| crystal | space group | theory | remark | result | measured |
|---|---|---|---|---|---|
| pyrite-type MnSe2 | Pa-3 | r²SCANh | - | a-axis lattice constant 6.438 Å | a = 6.42 Å (pyrite) |
| δ-Er2S3 | P21/m | r²SCAN+rVV10 | - | a-axis lattice constant 10.045 Å; length of lattice vector b 3.954 Å; unit-cell edge length c 17.404 Å; β angle 98.66 deg | - |
| α-nickel(II) sulfide | - | HSE06+D3 | D3 may have made this false | a-axis lattice constant 3.437 Å; unit-cell edge length c 5.474 Å | a = 3.439, c = 5.351 Å (α, NiAs type, 298 K) |
| Ba2B10O17 | P-1 | DFT-PBEsol | it relaxed far from the starting structure | a-axis lattice constant 6.730 Å; length of lattice vector b 9.935 Å; unit-cell edge length c 10.158 Å; α 75.57 deg; β angle 82.56 deg; lattice angle γ 72.64 deg | - |
| calcium gallate | #33 | RPBE | - | a-axis lattice constant 10.536 Å; length of lattice vector b 8.000 Å; unit-cell edge length c 9.376 Å | a = 10.189, b = 7.725, c = 9.032 Å (diffraction, on the paper's own axes) |
| RbBiGeS4 | #14 | LAK | - | a-axis lattice constant 6.811 Å; length of lattice vector b 7.057 Å; unit-cell edge length c 17.939 Å; β angle 108.13 deg | - |
| Magnéli phase V5O9 | #2 | DFT-HSE06 | - | a-axis lattice constant 5.497 Å; length of lattice vector b 6.930 Å; unit-cell edge length c 8.412 Å; α 70.80 deg; β angle 74.85 deg; lattice angle γ 72.12 deg | a = 5.467, b = 7.007 Å (X-ray diffraction, on the paper's own axes) |
| Cu6Sn5 | #15 | HSE06+D3 | - | a-axis lattice constant 10.842 Å; length of lattice vector b 7.145 Å; unit-cell edge length c 9.685 Å; β angle 98.82 deg | a = 11.022, b = 7.282, c = 9.827 Å (on the paper's own axes) |
| YAg2 | #139 | r²SCAN0 | - | a-axis lattice constant 3.721 Å; unit-cell edge length c 9.203 Å | a = 3.701, c = 9.201 Å (MoSi2 type) |
| Pb4(BO3)2(SO4) | #14 | DFT-r2SCAN | - | a-axis lattice constant 6.983 Å; length of lattice vector b 15.913 Å; unit-cell edge length c 9.572 Å; β angle 109.64 deg | - |
| TmAu3 | #59 | revTPSS | - | a-axis lattice constant 4.920 Å; length of lattice vector b 5.969 Å; unit-cell edge length c 5.078 Å | a = 5.068, b = 6.03, c = 4.93 Å (diffraction, on the paper's own axes) |
| spinel silver molybdate | - | r²SCAN+rVV10 | - | a-axis lattice constant 9.241 Å | a = 9.26 Å (spinel) |
| auricupride (Cu3Au) | - | HSE06+D3 | - | a-axis lattice constant 3.693 Å | a = 3.746 Å (polycrystal, X-ray diffraction) |
| pyrochlore yttrium dititanate | - | B3LYP | - | a-axis lattice constant 10.149 Å | a = 10.093 Å (pyrochlore, 273 K, regression of lattice parameter data, value at 0 C) |
| CuCrO2 | R-3m | PBE+D3 | - | a-axis lattice constant 2.927 Å; unit-cell edge length c 17.340 Å | a = 2.973, c = 17.1 Å (diffraction) |
| rock-salt ytterbium telluride | - | DFT-HSE06 | - | a-axis lattice constant 6.400 Å | a = 6.353 Å (NaCl type) |
| BiTeCl | P63mc | PBE+D3 | - | a-axis lattice constant 4.246 Å; unit-cell edge length c 12.473 Å | a = 4.245, c = 12.399 Å (hexagonal layered low-pressure phase, single crystal, single-crystal XRD) |
| palladium iodate | #61 | DFT (LDA) | - | a-axis lattice constant 5.547 Å; length of lattice vector b 5.789 Å; unit-cell edge length c 14.951 Å | a = 5.839, b = 6.037, c = 15.071 Å (293 K, diffraction, on the paper's own axes) |
| delta-CsPbI3 | Pnma | optB86b-vdW | - | a-axis lattice constant 10.426 Å; length of lattice vector b 4.791 Å; unit-cell edge length c 17.739 Å | a = 10.434, b = 4.79, c = 17.761 Å (293 K, diffraction, on the paper's own axes) |
| Dy2S3 | Pnma | r²SCAN+rVV10 | - | a-axis lattice constant 7.262 Å; length of lattice vector b 3.863 Å; unit-cell edge length c 15.099 Å | a = 10.624, b = 3.866, c = 10.444 Å (X-ray diffraction, on the paper's own axes) |
| pyrite-type platinum diarsenide | - | r²SCAN+D4 | - | a-axis lattice constant 5.989 Å | a = 5.966 Å (pyrite) |
| ilmenite nickel titanate | #148 | DFT-PBEsol | - | a-axis lattice constant 5.002 Å; unit-cell edge length c 13.552 Å | a = 5.03, c = 13.784 Å (295 K, powder X-ray diffraction) |
| L12 Pd3Pb | - | rev-vdW-DF2 | - | a-axis lattice constant 4.080 Å | a = 4.022 Å (ordered Cu3Au type) |
| Th2Se5 | Pbcn | revPBE | - | a-axis lattice constant 8.063 Å; length of lattice vector b 10.827 Å; unit-cell edge length c 8.070 Å | a = 7.922, b = 10.716, c = 7.938 Å (diffraction, on the paper's own axes) |